DFT results

compound; symmetry; case; theory; remark; result; observed
Ge2SSe; -; sheet, +4.8% biaxial strain in its plane; PBE; -; EA 3.62 eV; -
NbTi3Si3Ge; Pm; +2% uniaxial strain along [100]; PBE; -; density of electronic states g(E) within roughly 0.2 eV on either side of the Fermi level 0.599 states/eV per atom; -
Cu2V2O6Te; C2/m; -; PBE+U; -; ΔE_f -1.62 eV/atom; -
Pb2FeTaO6; Fm-3m; -; r²SCAN; -; "a 8.001 angstrom; density 9.691 g/cc; average nearest-neighbor distance 2.156 angstrom; shortest bond length from Ta to its first coordination sphere 1.984 angstrom; largest Ta–ligand distance in the first coordination shell 1.984 angstrom"; -
ordered Ba0.5Sr0.5HfO3; Amm2, no. 38; -; PBE; doubtful; mean atomic volume 14.5 Å³/atom; -
SnCdSeTe; R3m, no. 160; -; optB88-vdW; doubtful: it includes the strain energy of another functional's geometry; ΔE_f -0.39 eV/atom; -
high quartz (SiO2); -; -; PBE+D3(BJ); -; calculated minimum direct band gap 5.928 eV; SiO2 (P42/mnm): optical gap 8.75 eV (single crystal, 290 K, optical absorption threshold)
IrO2; -; sheet, +0.5% in-plane biaxial strain; r²SCAN+SOC; -; "density of electronic states g(E) within roughly 0.2 eV on either side of the Fermi level 0.932 states/eV per atom; E(ε) − E(0) 0.819 meV/atom; mean in-plane 2D stress (positive = tensile) 1.030 N/m"; -
ordered BaZr0.5Ti0.5O3; P4mm, no. 99; (110) biaxial strain, ε = -3%; PBEsol; -; lattice strain Δd/d_0 of the (110) planes 1.969 %; -
Tl3AsS3; R3m, no. 160; +6.75% [0001]/[11-20] shear strain; GLLB-SC; -; harmonic average of the effective mass of holes over crystal directions 0.465 mₑ; -
ordered Cd0.75Hg0.25S0.25Te0.75; Pm, no. 6; -; PBEsol; -; "shortest bond length from S to its first coordination sphere 2.520 angstrom; largest S–ligand distance in the first coordination shell 2.644 angstrom"; -
3C-SiC; F-43m, no. 216; [001] axis strained uniaxially by +1%; HSE06@PBE; -; calculated minimum direct band gap 5.743 eV; unstrained SiC (cubic, F-43m): smallest direct gap 6.0 eV (300 K)
ordered TiSi0.5Ge0.5; P-6m2, no. 187; -; PBEsol; -; "a 3.476 angstrom; unit cell dimension c 6.466 angstrom; density 4.820 g/cc; average nearest-neighbor distance 2.567 angstrom; shortest bond length from Ti to its first coordination sphere 2.556 angstrom; largest Ti–ligand distance in the first coordination shell 2.599 angstrom"; -
DyCoSi3; Pm-3m, no. 221; -; PBE; -; mean atomic volume 15.4 Å³/atom; -
Fe; Fm-3m, no. 225; -; LDA; -; mean atomic volume 9.6 Å³/atom; Fe (Im-3m): volume 11.64 Å³/atom (10 K, diffraction)
ScPb2NbO6; Amm2, no. 38; (100) biaxial strain, ε = +1%; LDA; -; calculated minimum direct band gap 2.760 eV; unstrained ScPb2NbO6 (alloy, Pm-3m): band gap 3.2 eV (optical absorption edge)
CrNbCSi; R3m, no. 160; (0001) plane strained biaxially by -2.4%, remaining dimensions unchanged; vdW-DF-cx; -; magnetization M 0.00 μB per atom; -
K2SbNbO6; P4/mmm; at 10 GPa; PBEsol; -; "a 3.920 angstrom; unit cell dimension c 7.807 angstrom; density 5.384 g/cc; average nearest-neighbor distance 2.117 angstrom"; -
ordered GaAs0.75Sb0.25; Cm, no. 8; (001) biaxial strain, ε = +1%; PET-OMat-S (machine-learned potential); -; "E(ε) − E(0) 1.669 meV/atom; mean in-plane normal stress in the tension-positive convention 1.035 GPa"; -
CoPd; Pm-3m, no. 221; -; AM05; -; "density of electronic states g(E) within roughly 0.2 eV on either side of the Fermi level 1.650 states/eV per atom; average v_F 2.360 10⁵ m/s; DOS spin polarization near E_F -87.75 %; maximum spin magnetic moment on a single atom 1.935 μB; total-energy difference E − E_P-6m2 103.7 meV/atom"; CoPd (phase not stated): ordered moment 2 μB (for Co, neutron diffraction)
Mo2S3Se; R3m; -; PBE+D3(BJ); -; calculated minimum direct band gap 1.344 eV; -
SrPbZr2O6; Pmm2, no. 25; -; mBJ; -; m_e* 0.82 mₑ; -
TaTiO4; Cmmm, no. 65; -; WC; -; magnetization M 0.11 μB per atom; -
YInAl2O6; P-3m1, no. 164; -; GW (G0W0 from PBE); -; calculated bandgap energy 4.45 eV; -